DFT results

Calculations on O1-nickel(IV) oxide (-0.8% [1-100] uniaxial strain) with HSE06+D3 (remark: without LO-TO splitting) yield a highest Γ-point phonon frequency of 714 1/cm.
With DFT (PBEsol), we obtain for AlGa3N3P [No. 8] a density of states N(E) averaged over approximately EF ± 0.4 eV of 0.038 states/eV per atom, a highest Gamma-point phonon wavenumber of the calculated cell of 598.7 1/cm and a mixing enthalpy with respect to Cm Ga4N3P and Cm Al4N3P of -3.489 meV/atom.
Calculations on TiCoCuAl [No. 47] with DFT (PBEsol) yield an average volume per atom of 12.7 Å^3/atom.
Calculations on K2Cd2OSe2 [No. 12] (under biaxial strain of +3% in the (010) plane) with DFT-LDA (remark: without LO-TO splitting) yield a highest Γ-point phonon frequency of 550 1/cm.
Calculations on Ga6N2P2SbAs [No. 1] with DFT-LDA (remark: doubtful: it includes the strain energy of another functional's geometry) yield a ΔHf of -0.29 eV atom⁻¹.
With r2SCAN meta-GGA, we obtain for ZrNiCuAl [No. 216] an electron-phonon mass enhancement parameter λ of 0.424 and an average distance an electron travels between collisions at 300 K of 4.939 nm.
Calculations on Sc2CSe [No. 194] with PET-OMAD-S (machine-learned potential) yield a ΔHf of -1.25 eV atom⁻¹.
Calculations on Na2Ba2BiSb [No. 115] with PBE0 yield a computed min. direct gap of 2.107 eV, a Hill-averaged shear modulus GH of 9.66 GPa, an aggregate Young's modulus Y (VRH) of 25.33 GPa, an elastic modulus C11 of 34.51 GPa, an elastic modulus C12 of 18.98 GPa and an elastic modulus C13 of 13.40 GPa.
With HSE06 hybrid DFT, we obtain for zinc tantalate [No. 12] an electron band mass of 0.88 m₀.
Calculations on ZrTi2Ru [No. 123] with DFT (PBEsol) yield a resistivity ρ at 300 K of 22.7 μΩ·cm.
Calculations on Cs2NbF4 [No. 139] with PET-MAD-S 1.6 (machine-learned potential) yield a lowest q = 0 optical phonon frequency ν_opt (minus sign if imaginary) of 34.57 1/cm.
With r2SCAN meta-GGA, we obtain for TaBiO5 [No. 15] a mean Ta-site bond distance (CN = 4) of 1.848 angstrom.
With HSE06 hybrid DFT, we obtain for Y2InBiO7 [No. 40] a computed energy band gap of 2.80 eV.
Calculations on InGa3P2As2 [No. 160] (+1.12% shear deformation between [0001] and [1-100]) with MACE-MPA-0 (machine-learned potential) (remark: without LO-TO splitting) yield a highest Γ-point phonon frequency of 343 1/cm.
With PET-OMAD-S (machine-learned potential), we obtain for MgTiIrTl [No. 216] a Hill-averaged shear modulus GH of 12.24 GPa, an aggregate Young's modulus Y (VRH) of 35.71 GPa, an elastic modulus C11 of 143.5 GPa, an elastic modulus C12 of 141.4 GPa, an elastic modulus C44 of 36.07 GPa and a VRH Poisson's ratio of 0.458.
With PET-OMAD-S (machine-learned potential), we obtain for Ga2AlB3N2P4 [No. 8] (under biaxial strain of +0.75% in the (001) plane) an elastic strain energy of 1.102 meV/atom and a mean in-plane stress σ∥ (positive = tensile) of 1.811 GPa.
Calculations on Ca2ScTaO6 [I4/m] with WC (remark: doubtful: it includes the strain energy of another functional's geometry) yield a ΔHf of -3.25 eV atom⁻¹.
With DFT (PBEsol), we obtain for Mo2Ga [No. 139] a direction-averaged ρλ of 9.384 10⁻¹⁶ Ω m², a basal-plane resistivity scaling figure of merit (ρ0λ) of 9.970 10⁻¹⁶ Ω m², a ρλ along the c-axis of 8.396 10⁻¹⁶ Ω m², a VRH Poisson's ratio of 0.310, a longitudinal sound speed in the polycrystalline material of 5.953 km/s and a transverse sound velocity vt of the polycrystalline aggregate of 3.125 km/s.
Calculations on Ni4MgSb [No. 12] (same cell size and shape as Ni4ZnSb) with HSE06 hybrid DFT yield a density of states N(E) averaged over approximately EF ± 0.2 eV of 0.382 states/eV per atom.
Calculations on Ni5Ag [No. 123] with DFT-LDA (remark: doubtful: it includes the strain energy of another functional's geometry) yield a ΔHf of 0.14 eV atom⁻¹.
Calculations on RbCrS2 [R3m] with MS-PBEl yield an average volume per atom of 22.2 Å^3/atom.
Calculations on VIr2Rh [No. 123] (under biaxial strain of -1% in the (110) plane) with HSE06 hybrid DFT yield an average volume per atom of 13.3 Å^3/atom.
Calculations on titanium(II) sulfide [No. 194] (+3% shear deformation between [11-20] and [1-100]) with vdW-DF2 yield a lowest q = 0 optical phonon frequency ν_opt (minus sign if imaginary) of 202.8 1/cm.
When unstrained Hg2GeTe4 (I-4) is measured, the band gap is 0.4 eV (polycrystal, Goldsmid-Sharp estimate from the measured Seebeck maximum). Calculations on Hg2GeTe4 [No. 82] (+3.38% shear deformation between [001] and [100]) with HSE06 hybrid DFT yield a computed energy band gap of 0.79 eV.